{"compound": "Au₅CuBi₄", "space_group": "I4", "system": "(110)-oriented surface, 6.1 Å thick", "method": "GGA-PBEsol", "remark": "doubtful", "electron work function [eV]": 4.10}
{"compound": "MgCu2Se2", "space_group": "R-3m", "system": "(10-11) surface, 10.0 Å film", "method": "MVS", "valence band maximum below the vacuum level [eV]": 5.15}
{"compound": "In4S3Se3", "space_group": "C2", "system": "(100) surface, 4.9 Å film", "method": "GGA-PBEsol", "valence band maximum below the vacuum level [eV]": 6.01}
{"compound": "CdSe", "space_group": "P4₂/mnm", "method": "PET-MAD-S 1.6 (machine-learned potential)", "enthalpy of formation [eV per atom]": -0.72, "expt.": "CdSe (α, P63mc): formation enthalpy = -146.8 kJ/mol (298.15 K, Knudsen/torsion effusion)"}
{"compound": "CeRhIn₅", "space_group": "P4/mmm", "method": "r²SCAN", "electronic density of states near the Fermi level (within about 0.4 eV) [states/eV per atom]": 0.547, "spin polarization around the Fermi energy [%]": 32.08, "highest spin moment of any atom [Bohr magnetons]": 0.906, "expt.": "ordered moment = 0.59 μB (tetragonal HoCoGa5-type, single crystal, for Ce, neutron diffraction refinement)"}
{"compound": "Nb5Te4", "space_group": "I4/m", "method": "r²SCAN", "unit-cell parameter a [Å]": 10.38, "unit cell dimension c [Å]": 3.712, "density [g cm⁻³]": 8.103, "mean nearest-neighbour distance [Å]": 2.810, "shortest interatomic distance [Å]": 2.793, "expt.": "a = 10.231, c = 3.719 Å (Ti5Te4 type)"}
{"compound": "Sc₄N₂Se₃", "space_group": "C2/m", "method": "GGA-PBEsol", "calculated minimum direct energy gap [eV]": 1.260}
{"compound": "FeAl₆", "space_group": "Cmcm", "system": "nickel incorporated on the iron sublattice, 1 in every 4 substituted", "method": "LDA", "electronic density of states near the Fermi level (within about 0.4 eV) [states/eV per atom]": 0.398}
{"compound": "Ta₃Nb₈", "space_group": "C2/m", "method": "rev-vdW-DF2", "remark": "doubtful: it includes the strain energy of another functional's geometry", "enthalpy of formation [eV per atom]": 0.00}
{"compound": "PbHg₃Te₄", "space_group": "P4̄3m", "system": "bismuth incorporated on the lead sublattice, 1 in every 4 substituted", "method": "r²SCAN", "remark": "doubtful", "substitution energy [eV]": 0.69}
{"compound": "Sc2Au2Zn3", "space_group": "C2/m", "method": "r²SCAN", "electronic density of states near the Fermi level (within about 0.4 eV) [states/eV per atom]": 0.494}
{"compound": "antiperovskite Sc₃InN", "space_group": "Pm3̄m", "method": "HSEsol", "electronic density of states near the Fermi level (within about 0.4 eV) [states/eV per atom]": 0.388}
{"compound": "Ba₂Sr₂Se₃Te", "space_group": "I4/mmm", "method": "r²SCAN", "enthalpy of formation [eV per atom]": -2.25}
{"compound": "Hg₂Zn₄STe₅", "space_group": "Cm", "system": "neutral mercury monovacancy (next to 1 S and 3 Te), calculated in a cell of 36 atoms", "method": "r²SCAN", "mean outward relaxation of the nearest neighbours around the defect [Å]": -0.247, "largest displacement of a host atom [Å]": 0.373}
{"compound": "In₂GaAl₂N₅", "space_group": "I4̄m2", "method": "WC", "calculated largest eigenvalue gap in the neighborhood of the Fermi level [eV]": 1.099, "calculated HOMO-LUMO energy gap ΔEHL [eV]": 1.099}
{"compound": "ScHfZr₂N", "space_group": "P2/m", "system": "titanium incorporated on the zirconium sublattice, 1 in every 12 substituted", "method": "GGA-PBEsol", "substitution energy [eV]": 0.23}
{"compound": "Pt5In2", "space_group": "Cccm", "method": "GGA-PBEsol", "θD from elastic constants [K]": 239.3}
{"compound": "RaGa₂Br₆", "system": "neutral radium monovacancy in a sheet, calculated in a cell of 36 atoms", "method": "GGA-PBEsol", "distance between the outermost atomic planes [Å]": 4.360, "mean outward relaxation of the nearest neighbours around the defect [Å]": 0.532, "largest displacement of a host atom [Å]": 0.933}
{"compound": "Si₂Te₃S", "space_group": "P1", "method": "HSE06+D3(BJ)", "remark": "doubtful: the cell and its end members may not have kept one structure", "ΔH_mix relative to SiS₂ (Ibam) and SiTe₂ (Ibam) [meV per atom]": 31.65}
{"compound": "Zr₂Ti₃Ge₄", "space_group": "P2₁/c", "method": "GGA-PBEsol", "remark": "without LO-TO splitting", "ω_max(Γ) [cm^-1]": 321}
{"compound": "Sr₂TeBr₂", "space_group": "R3̄m", "system": "2D form, 2-layer slab", "method": "HSE06+D3", "remark": "doubtful: the cell may not be fully relaxed", "cleaving energy [J/m²]": 0.13}
{"compound": "La₂ScGe₂", "system": "slab cut parallel to the (100) plane, ca. 8 Å thick, in the ordered crystal's own setting", "method": "GGA-PBEsol", "calculated energy band gap [eV]": 0.00}
{"compound": "Ga₇CoN₈", "space_group": "P4/mmm", "system": "pair in the far arrangement", "method": "B3PW91", "remark": "doubtful: a hybrid seldom loses a moment, so this one has probably kept a false state from its start", "calculated largest eigenvalue gap in the neighborhood of the Fermi level [eV]": 1.170, "calculated HOMO-LUMO energy gap ΔEHL [eV]": 1.170, "total magnetization of the cell [Bohr magnetons]": 0.000, "highest spin moment of any atom [Bohr magnetons]": 0.004}
{"compound": "MgY₂N", "space_group": "P6₃/mmc", "system": "cadmium incorporated on the magnesium sublattice, 1 in every 8 substituted", "method": "LDA", "electronic density of states near the Fermi level (within about 0.4 eV) [states/eV per atom]": 0.841}